DFT results

| Crystal | Symmetry | Case | measured | Method | Remark | Total magnetic moment per atom [Bohr magnetons per atom] |
|---|---|---|---|---|---|---|
| Y2ZnMnO6 (yttrium zinc manganese oxide) | C2/m, No. 12 | opposite spins on successive (001) layers | - | DFT-PBEsol | - | 0.00 |
| NpAlGa intermetallic | P3m1, No. 156 | - | - | HISS | - | 1.40 |
| PtNO2F6 | Cmmm, No. 65 | - | - | DFT (LDA) | - | 0.07 |
| UAsTe | P4/nmm, No. 129 | (001) biaxial strain, ε∥ = +4.5%, ε⊥ = 0 | unstrained UAsTe (I4/mmm): saturation moment per atom 0.43 μB (magnetization) | AM05 | - | 0.73 |
| Cs2IrCl4IBr | I4mm | - | - | vdW-DF-C09 | - | 0.10 |
| CoFe intermetallic | C2/m, No. 12 | +1.5% biaxial strain parallel to (001) | unstrained CoFe (Pm-3m): saturation moment per atom 2.42 μB (ordered alloy) | DFT-PBEsol | doubtful | 0.41 |
| CrIr3 intermetallic | Pm-3m, No. 221 | uniaxial strain ∥ [111]: +1.5%, transverse dimensions constant | - | DFT-PBEsol | - | 0.29 |
| CoPd4Ni2Ag intermetallic | P4mm, No. 99 | with the lattice vectors of CoPd4Ni2Cu | - | DFT-r2SCAN | - | 0.60 |
| chromium monocarbide | Fm-3m, No. 225 | -3% biaxial strain parallel to (001) | - | DFT-r2SCAN | - | 0.91 |
| Ti2FeIr2PdTl2 | P-4m2, No. 115 | with the lattice vectors of Ti2FeIr2PdAl2 | - | TM | - | 0.09 |
| L12 FePd3 | Pm-3m | at 5 GPa | FePd3 (Cu3Au type, Pm-3m) at ambient pressure: saturation moment per atom 1.1 μB (atomically ordered, low temperature) | DFT (LDA) | - | 1.05 |
| LaRuMnSi2 | F222 | - | - | DFT-PBEsol | - | 0.37 |